With HSE06+D3, we obtain for KCN₄ (C2/m) a calculated band-gap energy of 4.95 eV.
With DD-RSH-CAM with spin-orbit coupling, we obtain for MgIn₂SiP₄ (I-42m) a calculated band-gap energy of 2.47 eV.
With HSE, we obtain for SrUO₄ (Cmmm) a calculated band-gap energy of 3.89 eV.
With r²SCAN+rVV10, we obtain for Na₂Li₂Cu₄S₅ (I-4m2) a calculated band-gap energy of 0.00 eV.
With HSE, we obtain for NaMgN (P4/nmm) a calculated band-gap energy of 1.74 eV.
With HSE, we obtain for Li₂(BH₄)Cl (I4₁/a) a calculated band-gap energy of 7.50 eV.
Calculations on Mg2B2O5 (P-1) with HSE yield a calculated band-gap energy of 7.25 eV.
Calculations on Na2VO2N (C2221) with HSE yield a calculated band-gap energy of 2.94 eV.
With r²SCAN, we obtain for OsPS (P2₁/c) a calculated band-gap energy of 1.07 eV.
Calculations on CaMgNiAl₃ (Cmcm) with r²SCAN yield a calculated band-gap energy of 0.00 eV.
With r²SCAN, we obtain for Pd₃SnH (Pm-3m) a calculated band-gap energy of 0.00 eV.
With HSE, we obtain for ScSF (C2/m) a calculated band-gap energy of 2.63 eV.
With r²SCAN, we obtain for Ti₂SnO₅ (P2₁/c) a calculated band-gap energy of 1.92 eV.
With HSE, we obtain for RhSbTe (P213) a calculated band-gap energy of 0.75 eV.
With HSE, we obtain for CdNb₂O₆ (P-3) a calculated band-gap energy of 4.91 eV.
When Hf3N4 (cubic (c-Hf3N4), I-43d) is measured, the band gap is 1.8 eV. Calculations on Hf₃N₄ (R-3m) with HSE yield a calculated band-gap energy of 1.97 eV.
Calculations on Li₃WO₃N (P6₃mc) with HSE yield a calculated band-gap energy of 5.75 eV.
Experimentally, PbO (tetragonal alpha-PbO, P4/nmm) has a band gap of 1.9 eV (optical measurement). Calculations on PbO (P213) with DD-r²SCANH with spin-orbit coupling yield a calculated band-gap energy of 3.39 eV.
Calculations on BiCdO3 (R3) with DD-r²SCANH with spin-orbit coupling yield a calculated band-gap energy of 1.69 eV.
With HSE, we obtain for RbGeCl2F (P21/m) a calculated band-gap energy of 5.29 eV.
With HSE, we obtain for LuAgCdSe3 (Imm2) a calculated band-gap energy of 1.34 eV.
Calculations on ordered CdSiSb₀.₄As₁.₆ (C2) with r²SCAN yield a calculated band-gap energy of 0.80 eV.
In the lab, NbO2 (I41/a) shows a band gap of 0.88 eV. Calculations on NbO₂ (P2₁/c) with r²SCAN yield a calculated band-gap energy of 0.41 eV.
Calculations on LiAlF₄ (Cccm) with r²SCAN yield a calculated band-gap energy of 8.40 eV.